Simulation summary

With DFT-PBEsol, we obtain for La4SiGeS2 in I-4m2 an average volume per atom of 26.9 A^3/atom.

With HISS, we obtain for CuO$_3$Sr$_2$ in Immm an average volume per atom of 14.3 A^3/atom. Measurements on CuO3Sr2 (Immm) find a volume of 14.54 Å³/atom (diffraction).

With DFT-HSE06, we obtain for LiCaP in P-6m2 (on the lattice of LiSrP) a calculated E$_g$^dir of 1.865 eV.

Calculations on AlMgPt$_6$ in P4/mmm with MACE-MPA-0 (machine-learned potential) yield a heat of formation of -0.64 eV/atom.

Calculations on B$_7$N$_4$P$_3$ in I$\bar{4}$m2 with DFT-PBEsol yield a heat of formation of -0.53 eV/atom.

Calculations on MgSc$_2$Ta in Cmmm with BEEF-vdW yield an average volume per atom of 21.9 A^3/atom.

With DFT-PBEsol, we obtain for Li2MgZnN2 in R3m (+3% shear strain between [11-20] and [1-100]) a strain energy of 2.410 meV/atom and a shear component of the stress tensor of 2.611 GPa.

Calculations on hcp Ag (under biaxial strain of -1% in the (11$\bar{2}$0) plane) with PET-OMat-S (machine-learned potential) yield a lowest Γ-point phonon frequency excluding acoustic modes (imaginary reported as negative) of 68.13 cm-1.

Calculations on 2H-AlCuO$_2$ in P6$_3$/mmc (-3.6% biaxial strain in (11$\bar{2}$0), no Poisson relaxation) with M11-L yield a calculated energy band gap of 2.69 eV.

Calculations on PtRu$_2$Ti in P4/mmm with SOGGA yield a lowest Γ-point phonon frequency excluding acoustic modes (imaginary reported as negative) of 137.2 cm-1.

With optB86b-vdW, we obtain for FeNi2S4 in C2/m (on the lattice of FeNi2Se4) a net magnetization of 0.29 Bohr magnetons per atom.

Calculations on RbNaCu2Se2 in P-3m1 with PET-OMat-S (machine-learned potential) yield an elastic tensor component C$_{44}$ of 12.94 GPa, a VRH Poisson's ratio of 0.266, a polycrystalline longitudinal elastic wave velocity v$_l$ of 3.721 km s⁻¹, a polycrystalline transverse sound velocity of 2.102 km s⁻¹ and a Debye temperature from elastic constants of 242.9 K.